Q: What does SevenNet-l3i5 (machine-learned potential) give for W3MoO12 (P4, #75) (-3% uniaxial strain along [001], other dimensions held)?
A: The energy relative to the unstrained cell is 9.851 meV/atom and the uniaxial stress, positive in tension is -8.530 GPa.

Q: What does PBEsol give for MgCd2Zn2Te5 (Imm2, #44)?
A: The calculated band gap is 1.06 eV.

Task: estimate the PET-OMAD-S (machine-learned potential) result for Mg3B5C (Amm2, #38) (remark: without LO-TO splitting).
Answer: top optical phonon 911 cm-1

Q: What does PBE give for Hf3TiV8 (R3m, #160)?
A: The lattice constant a is 5.167 Å and the lattice constant c is 24.92 Å.

Q: What does MACE-MPA-0 (machine-learned potential) give for ZnHgSeTe (P3m1, #156) (on the lattice of CdHgSeTe)?
A: The lowest optical phonon at the zone centre (negative if imaginary) is 31.51 cm⁻¹.

Task: estimate the PET-OMAD-S (machine-learned potential) result for CuInClBr (Amm2, #38) (remark: doubtful: it includes the strain energy of another functional's geometry).
Answer: energy of formation -0.44 eV/atom

Q: What does PBEsol give for RuCuAl4 (P4/mmm) (remark: doubtful: it includes the strain energy of another functional's geometry)?
A: The energy of formation is -0.27 eV/atom.

Task: estimate the PET-OMat-S (machine-learned potential) result for La2Ni5Cu5 (Amm2, #38) (-4.5% biaxial strain in the (001) plane, other dimensions held).
Answer: energy relative to the unstrained cell 57.18 meV/atom and mean in-plane stress, positive in tension -15.54 GPa

Task: estimate the PBEsol result for WGeSi (Cm) (-0.8% uniaxial strain along [001]).
Answer: lattice constant a 8.637 Å, lattice constant b 3.263 Å, lattice constant c 12.54 Å, density 11.19 g/cm³, mean distance to the nearest neighbour 2.615 Å and shortest distance from W to its first shell of neighbours 2.579 Å

Q: What does PBEsol give for Si3N2P2 (P21/m, #11)?
A: The mean distance from the Si site to its first shell of neighbours is 1.837 Å.

Q: What does MACE-MPA-0 (machine-learned potential) give for PtFe5 (Cmmm, #65)?
A: The bulk modulus is 197 GPa.

Q: What does MACE-MPA-0 (machine-learned potential) give for A15 niobium-germanium?
A: The energy of formation is -0.31 eV/atom.

Q: What does r2SCAN+D4 give for InGaSSe (P-6m2, #187) (+1.5% biaxial strain in the (0001) plane, other dimensions held)?
A: The calculated band gap is 0.91 eV.

Task: estimate the MACE-MPA-0+D3(BJ) (machine-learned potential) result for GeHf3O8 (P-4m2, #115).
Answer: volume 27.9 Å³/atom

Q: What does PBE give for AlGaP2 (P-4m2) (P-4m2 order with 22% unlike pairs)?
A: The volume is 21.1 Å³/atom.

Task: estimate the r2SCAN result for 2H-silver cobalt oxide (+0.75% biaxial strain in the (0001) plane).
Answer: energy relative to the unstrained cell 1.386 meV/atom and mean in-plane stress, positive in tension 2.674 GPa

Q: What does PBE give for VCo2NiSi2 (Pmc21, #26) (+0.8% biaxial strain in the (001) plane)?
A: The net moment is 0.32 μB/atom.

Task: estimate the GW (G0W0 from PBE) result for h-boron nitride.
Answer: calculated band gap 5.08 eV
Experimentally, BN (P63/mmc) has a band gap of 6.4 eV (hexagonal, approximate).

Q: What does PBEsol give for PbSiAs2 (P3m1, #156)?
A: The calculated band gap is 0.00 eV.

Task: estimate the RPBE result for MgZnO2 (I41/amd, #141).
Answer: calculated smallest direct gap 3.270 eV
In the lab, MgZnO2 (alloy, P63mc) shows a band gap of 4.5 eV (film).

Task: estimate the PBEsol result for In2BAsBi2 (P3m1, #156) (at 2 GPa).
Answer: calculated band gap 0.00 eV

Q: What does PBE0 give for Mg2ZnO3 (P-3m1)?
A: The calculated smallest direct gap is 5.517 eV.

Q: What does HSE06 give for Ga2Al2As3Sb (Pm, #6) (on the lattice of Ga2Al2P3Sb)?
A: The calculated band gap is 1.31 eV.

Task: estimate the PBEsol result for tetragonal PbTiO3 (P4mm).
Answer: energy relative to the I4/m structure -14.91 meV/atom

Q: What does HSE03 give for Zn4GeSiO8 (I-4, #82)?
A: The calculated band gap is 4.03 eV.

Task: estimate the PBE result for Si2CO6 (C222, #21) (remark: doubtful: it includes the strain energy of another functional's geometry).
Answer: energy of formation -1.98 eV/atom

Q: What does PBEsol give for KLaTiNbO6 (F-43m, #216) (-0.8% uniaxial strain along [111])?
A: The volume is 12.3 Å³/atom.

Task: estimate the r2SCAN result for baddeleyite-type titanium dioxide.
Answer: calculated band gap 2.66 eV
Experimentally, TiO2 (phase not stated) has a band gap of 3.1 eV (298 K).

Q: What does PBE+D3(BJ) give for MnC2O6 (P21/c, #14) (no spin)?
A: The volume is 13.8 Å³/atom.
In experiments on MnC2O6 (C2/c), the volume is 14.68 Å³/atom (diffraction).

Task: estimate the AM05 result for ZrGe2SiO8 (Imm2, #44) (remark: doubtful: it includes the strain energy of another functional's geometry).
Answer: energy relative to the Cmm2 order -3.538 meV/atom

Task: estimate the HSE06@PBE result for HfSi3O8 (Immm, #71).
Answer: calculated smallest direct gap 5.648 eV

Task: estimate the SevenNet-0 (machine-learned potential) result for lutetium fluoride (P-3m1, #164).
Answer: volume 13.8 Å³/atom